NbW2CN2 (Amm2), -2% uniaxial strain along [100] | r2SCAN | maximum first-shell bond length around nitrogen: 2.222 Å | average transverse strain: 0.450 %
Ti3Sn (Pm-3m), -0.8% biaxial strain in the (001) plane | LDA | atomic volume: 17 Å³/atom
MgLa2SnO6 (R-3) | r2SCAN | ΔHf: -3.1 eV/atom
TiNi4Cd3 (I4/mmm) | BEEF-vdW | atomic volume: 15 Å³/atom
Ta3V2CN4 (P3m1) | SG4 | ΔHf: -1.0 eV/atom
Ga3AlAs3Sb (R3m) | HSE06 | atomic volume: 24 Å³/atom
Sr2TiRuO6 (Fm-3m) | LAK | atomic volume: 12 Å³/atom
HfAuZn4 (P6/mmm), -1.6% uniaxial strain along [0001] | r2SCAN | a-axis lattice constant: 4.325 Å | c: 5.785 Å | density: 11.29 g/cm^3 | mean NN distance: 2.627 Å | distance from zinc to the closest atom in its first coordination shell: 2.497 Å | maximum first-shell bond length around zinc: 2.497 Å
C4H7I2NS2 (Cc), +2.4% uniaxial strain along [010], other dimensions held | r2SCAN (remark: without LO-TO splitting) | top zone-centre optical mode: 3154 cm-1
LaP (Pm-3m) | r2SCAN+rVV10 | density of states within about 0.2 eV of the Fermi energy: 0.262 states/eV per atom | average Fermi velocity: 3.943 10⁵ m/s
TiCo7 (Fm-3m) | EAM (force field) | atomic volume: 12 Å³/atom
ordered Zr0.75Ti0.25S0.5Se1.5 (C2/m) | HSE06+D3(BJ) | computed min. direct gap: 0.789 eV
Pt3NiS8 (R-3m), +2.4% biaxial strain in the (10-10) plane | HSE06+D3 | c: 17.03 Å | density: 6.246 g/cm^3 | mean NN distance: 2.309 Å | distance from sulfur to the closest atom in its first coordination shell: 2.262 Å | maximum first-shell bond length around sulfur: 2.378 Å | strain perpendicular to the (10-10) plane: -0.798 %
C16H4F10N4 (P-1), at 1 GPa | r2SCAN+D3(BJ) | atomic volume: 10 Å³/atom [observed: C16H4F10N4 (P-1) at ambient pressure: volume 10.82 Å³/atom (100 K, diffraction)]
Ca5Al4Sn (P4/mmm) | LDA | density of states within about 0.2 eV of the Fermi energy: 0.456 states/eV per atom
Rh2CoBi (I4/mmm), spins parallel | HSE12s | computed electronic band gap: 0.0 eV